Calculated properties

Pd₄MgBa₂Sb₃ (P4̄m2) by r2SCAN+SOC → mean density of states in a window of roughly ±0.4 eV centred on E_F 0.445 states/eV per atom
Al₃Pt₂ (P3̄m1), Na on the Pt site (NaPt), site fraction 1/18 by LDA → mean density of states in a window of roughly ±0.4 eV centred on E_F 0.204 states/eV per atom
4H-SnS2 (P63mc), Te substituting for S (site 2 of 2), 1 in 16 by r2SCAN+D3(BJ)-ATM → theoretical maximum gap around the Fermi energy 0.897 eV, theoretical E_gap (HOMO-LUMO) 0.897 eV; vs measured: undoped SnS2 (4-layer polytype, P63mc): band gap = 2.22 eV (optical absorption)
RhKTe₂ (R3̄m) by r2SCAN → lattice parameter along the a axis 4.107 Å, unit cell dimension c 23.13 Å